Crystal & Space group & Theory & Remark & Result & experiment \\
\hline
NiAs-type MoN & - & r2SCAN meta-GGA & - & formation energy -0.48 eV per atom & MoN (phase not stated): formation enthalpy = -70 kJ/mol \\
EuLu2Se4 & Pnma, orthorhombic & r²SCAN+rVV10 & - & electron mass (along b) 0.27 m_e; electron mass (along c) 0.69 m_e; electron mass (along a) 1.3 m_e & - \\
La2Ag5Al3 & P-4m2, tetragonal & r2SCAN meta-GGA & - & states at the Fermi level 0.61 per eV per atom & - \\
CsCaDyBr6 & P-31c, trigonal & r²SCAN+rVV10 shifted to the HSE06 gap & 4f levels left out & onset of direct absorption at 1 per μm 6.00 eV; theoretical onset above band gap 0.02 eV; onset of direct absorption at 10 per μm 6.08 eV; direct absorption at 589 nm 0.00 per μm; efficiency of an ideal solar cell 0.5 μm thick by direct absorption 0.0 % & - \\
Mg2PdIn & P4/mmm, tetragonal & r2SCAN meta-GGA & - & states at the Fermi level per eV per atom of its element (Pd 4d) 0.094; states at the Fermi level per eV per atom of its element (In 5s) 0.087; states at the Fermi level per eV per atom of its element (In 5p) 0.41 & - \\
SrY2O4 & Cmcm, orthorhombic & r2SCAN meta-GGA & - & electron mass (along a) 0.49 m_e; electron mass (along b) 0.74 m_e; electron mass (along c) 1.4 m_e & - \\
Ca2Rh4CuSb3 & P-4m2, tetragonal & r2SCAN meta-GGA & - & colour CIELAB (L*) 77; colour CIELAB (a*) 0.00; colour CIELAB (b*) 2; colour CIELAB (C*) 2 & - \\
Mn2MoAl & Fm-3m, cubic & r2SCAN meta-GGA & - & magnetic moment 1.33 μB per atom & - \\
CsSmGeS4 & P212121, orthorhombic & r²SCAN+rVV10 & - & electron density of states mass 2.8 m_e; effective density of conduction states at 300 K 1.2e+20 per cm³; distance to the next conduction band 0.00 eV; hole mass 0.98 m_e; hole density of states mass 2.3 m_e; effective density of valence states at 300 K 8.8e+19 per cm³ & - \\
Mg3Cu2 & R-3, rhombohedral & r2SCAN meta-GGA & - & absorption of a small sphere in water (400 to 700 nm) 10 μm²/μm³; absorption of a small sphere in water (700 to 1350 nm) 1.3 μm²/μm³ & - \\
CdC4O4·2H2O & P21/c, monoclinic & r²SCAN+rVV10 & - & volume 9.8 Å³ per atom & volume = 10.07 Å³/atom (291 K, diffraction) \\
La3Mg3Pd2Au & P-62m, hexagonal & r2SCAN meta-GGA & - & colour CIELAB (L*) 81; colour CIELAB (a*) 1; colour CIELAB (b*) 12; colour CIELAB (C*) 12 & - \\
Nd3Ga & Pm-3m, cubic & r2SCAN meta-GGA & metallic, and in good metals electrons carry most of the heat & electronic thermal conductivity by Wiedemann Franz at 300 K 5.6 W/(m K); bulk over shear modulus 2.09; longitudinal sound speed 3.20 km/s; transverse sound speed 1.73 km/s; mean sound speed 1.93 km/s; Debye temperature 188 K; minimum lattice thermal conductivity 0.40 W/(m K) & - \\
HgMn(SCN)4 & I-4, tetragonal & r2SCAN meta-GGA & - & gap slope with pressure -167 meV/GPa; theoretical gap slope with log volume 1.04 eV; theoretical least direct gap slope with log volume 1.29 eV; log moment slope with log volume 0.04; hydrostatic bulk modulus 6.2 GPa & - \\
Fr2RuO2F4 & C2/m & r²SCAN + SOC & - & valence spin splitting 0.00 meV; valence spin splitting coefficient α 0.00 eV Å; conduction spin splitting 0.00 meV; conduction spin splitting coefficient α 0.00 eV Å & - \\
Y2Au3Zn4Ga & P-4m2, tetragonal & r2SCAN meta-GGA & - & width of hyperbolic range 0.00 eV; mean interband ε2 from 800 to 2500 nm 37 & - \\
Re2SCl12 & P21/m & r²SCAN+rVV10 & - & energy above hull 7 meV/atom; cohesive energy 3.07 eV/atom; density 3.70 g/cm³; formation energy with spin-orbit coupling -0.739 eV/atom & - \\
InSn2I5 & I4/mcm, tetragonal & r²SCAN+rVV10 shifted to the HSE06 gap & - & refractive index at 589 nm (across c) 3.29; refractive index at 589 nm (along c) 3.04 & - \\
Ca2ScSe3 & Fddd, orthorhombic & r2SCAN meta-GGA & - & mean Bader charge (Ca) 1.44 e; mean Bader charge (Sc) 1.68 e; mean Bader charge (Se) -1.52 e & - \\
LaRhAs2 & R-3m & r2SCAN meta-GGA & - & band centre from the Fermi level (filled shells, As 4s) -11.51 eV; electrons per atom (filled shells, As 4p) 3.4; band centre from the Fermi level (filled shells, As 4p) -3.74 eV & - \\
C22H13ClN2 & P-1 & r²SCAN+rVV10 & - & electron effective mass 4.60 electron masses & - \\
C8H20AgBiI5N & P-1, triclinic & r²SCAN shifted to the HSE06 gap + SOC & - & refractive index at 589 nm (at 19° from b) 2.25; refractive index at 589 nm (at 34° from c) 2.28; refractive index at 589 nm (at 41° from a) 2.39 & - \\
LaIr5P2 & Immm, orthorhombic & r2SCAN meta-GGA & - & field gradient Vzz (La) 8.85 ×10²¹ V/m²; field gradient's asymmetry (La) 0.08; quadrupole coupling size (La) 44.1 MHz; highest NQR line (La) 9.44 MHz; field gradient Vzz (P) 6.35 ×10²¹ V/m²; field gradient's asymmetry (P) 0.04 & - \\
Rh2Ta9S6 & P-62m, hexagonal & r2SCAN meta-GGA & - & mean Bader basin volume (Rh) 19.4 Å³; mean Bader basin volume (Ta) 14.7 Å³; mean Bader basin volume (S) 22.3 Å³ & - \\